NbAs2 (space group C2/m, #12), initialized in the C2 phase by GGA-PBEsol -> Debye temperature derived from elastic moduli 453.4 K
SnGe3Se3Te (space group Pm, #6), under biaxial strain of -1.2% in the (001) plane by LDA -> direction-averaged hole mass mh (harmonic mean) 0.328 mₑ
RbNaNiO2 (space group C2/m) by r²SCAN -> total magnetic moment per atom 0.00 μB per atom
C2H6N10S2 (space group P-1, #2), under 3 GPa pressure by PET-OMat-S+D3(BJ) (machine-learned potential) -> average volume per atom 9.3 Å³/atom
AlB2-type TaB2 by GGA-PBEsol -> lattice parameter a 3.089 Å, c lattice constant 3.287 Å, crystal density 12.39 g/cm3, nearest-neighbor distance averaged over all atoms 1.997 Å [measured: a = 3.098, c = 3.227 Å (AlB2 type), density 12.58 g/cm³]
Co2Ga2Ge (space group P-3m1), -2% biaxial strain in the (0001) plane by LDA -> density of states within about 0.2 eV of the Fermi energy 0.600 states/eV per atom
Mg2PdAl (space group P4/mmm, #123) by HSE -> density of states within about 0.2 eV of the Fermi energy 0.285 states/eV per atom, average Fermi velocity 11.14 10⁵ m/s
Mg3Hg2S4Te (space group Imm2, #44) by HSE -> formation energy per atom -0.94 eV/atom
Hf5MoCo4 (space group P4/mmm, #123) by r²SCAN -> lattice parameter a 3.196 Å, c lattice constant 16.03 Å, crystal density 12.41 g/cm3, nearest-neighbor distance averaged over all atoms 2.757 Å
Y2Ag5Si2 (space group P4/mmm, #123) by vdW-DF-cx -> calculated Eg 0.00 eV
VFeAs2 (space group Pmc2_1, #26), ferromagnetic alignment by GGA-PBEsol -> lattice parameter a 3.284 Å, cell length b 6.111 Å, c lattice constant 5.549 Å, crystal density 7.654 g/cm3, nearest-neighbor distance averaged over all atoms 2.370 Å
InBN2 (space group P3m1, #156) by HSEsol -> CBM effective mass 0.24 mₑ
TaWV2C4 (space group C2/m, #12) by GGA-PBEsol -> frequency of the lowest Γ-point optical mode (negative values denote imaginary frequencies) -35.64 cm^-1
Rb3CoH6 (space group Fm-3m, #225), under biaxial strain of +1.2% in the (111) plane by GGA-PBEsol -> median energy of optical transitions 6.098 eV, total energy per atom referenced to zero strain 0.480 meV/atom, mean in-plane stress σ∥ (positive = tensile) 0.562 GPa
TiMoNi4Ag2 (space group P-4m2, #115) by SevenNet-0 (machine-learned potential) (remark: without LO-TO splitting) -> maximum zone-center phonon frequency (no LO-TO splitting) 231 cm^-1
C4H7BrAtNS2 (space group Cc, #9) by GGA-PBEsol (remark: doubtful: the cell isn't fully relaxed) -> average volume per atom 14.7 Å³/atom
K4ZnAsP (space group R3m, #160) by GGA-PBEsol -> formation energy per atom -0.40 eV/atom
Sc4AlSiNO8 (space group P21/c) by HSE (remark: doubtful) -> direction-averaged hole mass mh (harmonic mean) 3.872 mₑ
Co4PtNi (space group P-6m2, #187) by HSEsol -> calculated Eg 0.00 eV
In5As2P2Sb (space group P1, #1), P1-ordered, unlike-pair fraction 44% by GGA-PBEsol -> average volume per atom 28.0 Å³/atom
Al5PAs3Sb (space group Imm2, #44) by rev-vdW-DF2 (remark: doubtful) -> direction-averaged hole mass mh (harmonic mean) 0.391 mₑ
CsK2AsO4 (space group I-42m, #121), +0.5% uniaxial strain parallel to [110] by r²SCAN -> average volume per atom 20.2 Å³/atom
MnNiAl2 (space group P4/mmm, #123) by r²SCAN -> total magnetic moment per atom 0.72 μB per atom [measured: Ni0.5Mn0.5Al (alloy, Pm-3m): saturation moment per atom 0.385 μB (4 K, vibrating sample magnetometry)]
BaSc2Te4O12 (space group P-1, #2), -3.6% uniaxial strain parallel to [100] by LAK -> average volume per atom 17.4 Å³/atom
MgFe2Pd9 (space group I4/mmm, #139), I4/mmm-ordered, unlike-pair fraction 56% by EAM (force field) -> configurational energy (P4/mmm ordering taken as zero) 6.769 meV/atom
alpha-WB, +4.5% uniaxial strain parallel to [100] by GGA-PBEsol -> density of states within about 0.2 eV of the Fermi energy 0.313 states/eV per atom, total energy per atom referenced to zero strain 24.62 meV/atom, tension-positive uniaxial stress 16.56 GPa
Pt8Cu (space group I4/mmm, #139) by MACE-MPA-0 (machine-learned potential) -> GH 62.99 GPa, Young's modulus E in the Hill approximation 173.9 GPa, elastic modulus C11 339.9 GPa, elastic modulus C12 175.6 GPa, elastic modulus C13 213.4 GPa, elastic modulus C33 290.8 GPa
Hf4GaGeB2 (space group P-6m2) by LDA -> density of states within about 0.2 eV of the Fermi energy 0.549 states/eV per atom
CrN2 (space group P-6m2, #187) by GGA-PBEsol -> formation energy per atom -0.57 eV/atom
Li2CaAg2As2 (space group R-3m, #166) by LDA (remark: doubtful: it includes the strain energy of another functional's geometry) -> formation energy per atom -0.64 eV/atom
Te (space group Pm-3m, #221) by HSE -> density of states within about 0.2 eV of the Fermi energy 0.464 states/eV per atom, average Fermi velocity 18.71 10⁵ m/s
C4H4O2 (space group P21), at 0.5 GPa by rVV10 -> CBM effective mass 1.78 mₑ